DFT results

Task: estimate the PET-MAD-S 1.6 (machine-learned potential) result for Ge1 Ni1 in P213, no. 198.
Answer: volume 12.9 A^3/atom
Measurements on Ge1 Ni1 (Pnma) find a volume of 13.40 Å³/atom (diffraction).

Q: What does r2SCAN give for Nb1 Se4 Y1 in I41/a, no. 88 (at 2 GPa)?
A: The volume is 25.6 A^3/atom.

Task: estimate the optB86b-vdW result for L12 PtNi3 in Pm-3m, no. 221.
Answer: N(E) within ~0.2 eV of EF 1.642 states/eV per atom, average Fermi velocity 2.520 10⁵ m/s, spin polarization around the Fermi energy -59.01 % and largest atomic spin magnetic moment 0.659 μB

Q: What does r²SCAN+SOC give for Bi2 Zn1 Zr6 in P-62m, no. 189?
A: The formation energy per atom is -0.40 eV per atom.